Simulation summary

Calculations on ordered In₀.₂₅Al₀.₇₅Sb (P-43m) with DFT-PBEsol yield a mean atomic volume of 30 Å³ per atom.
With DFT-HSE06, we obtain for La2Ni2GaAs (P-6m2) a mean atomic volume of 21 Å³ per atom.
Calculations on Hf₃SnSe₆Te₂ (P2/m) with HSE06+D3(BJ) yield a mean atomic volume of 26 Å³ per atom.
Calculations on CaSnS₂ (P4/nmm) with PET-OMAD-S (machine-learned potential) yield a mean atomic volume of 23 Å³ per atom.
With vdW-DF3-opt1, we obtain for SrZn₂PbTeSe₃ (Pm) a mean atomic volume of 28 Å³ per atom.
With DFT-r2SCAN, we obtain for Ge2BiSbSe5 (Cm) a mean atomic volume of 28 Å³ per atom.
Calculations on K₂O (dipotassium oxide) (Pnma) with MACE-MPA-0 (machine-learned potential) yield a mean atomic volume of 22 Å³ per atom. In experiments on K2O (Fm-3m), the volume is 22.22 Å³/atom (diffraction).
With SevenNet-l3i5 (machine-learned potential), we obtain for LuVSe4 (I41/a) a mean atomic volume of 24 Å³ per atom.
With SCAN, we obtain for CaRuGa₂ (P4/mmm) a mean atomic volume of 17 Å³ per atom.
Calculations on Ru2NiAl3 (P-3m1) (at 5 GPa) with DFT-HSE06 yield a mean atomic volume of 12 Å³ per atom.
With r²SCAN+SOC, we obtain for antiperovskite Sc₃InN (uniaxial strain ε = -3.6% along [110]) a mean atomic volume of 17 Å³ per atom. As measured, unstrained Sc3InN (Pm-3m) has a volume of 17.60 Å³/atom (diffraction).
With DFT-HSE06, we obtain for cassiterite (stannic oxide) (uniaxial strain ε = -2% along [001]) a mean atomic volume of 12 Å³ per atom. In the lab, unstrained SnO2 (P42/mnm) shows a volume of 11.91 Å³/atom (diffraction).
With DFT-r2SCAN, we obtain for TiMoCo2 (Cmmm) a mean atomic volume of 13 Å³ per atom.
With SevenNet-l3i5 (machine-learned potential), we obtain for Rb₄H₂O₂BrCl (Pm) a mean atomic volume of 27 Å³ per atom.
Calculations on cubic dicalcium silicide with HISS yield a mean atomic volume of 31 Å³ per atom.
With DFT (LDA), we obtain for Mo2Cr3Fe (R-3m) a mean atomic volume of 12 Å³ per atom.